Formula & Symmetry & System & measured & Functional & Computed smallest direct gap [eV] \\
\hline
Cs4BaBr6 & R-3c & +2.4% uniaxial strain along [11-20] & - & HSE06@PBE & 5.340 \\
β-Si$_{3}$N$_{4}$ & - & P63/m symmetry prior to optimization & Si3N4 (cubic spinel, Fd-3m): band gap 4.8 eV (powder, soft X-ray absorption and emission spectroscopy) & HSE06@PBE & 5.955 \\
tetragonal ordered Ba$_{0.5}$Sr$_{0.5}$TiO$_{3}$ & P4mm, No. 99 & - & Ba0.5Sr0.5TiO3 (alloy, Pm-3m): smallest direct gap 3.96 eV (film, optical transmittance) & LDA & 2.338 \\
1T-PtS$_{2}$ & - & - & - & PBE & 0.694 \\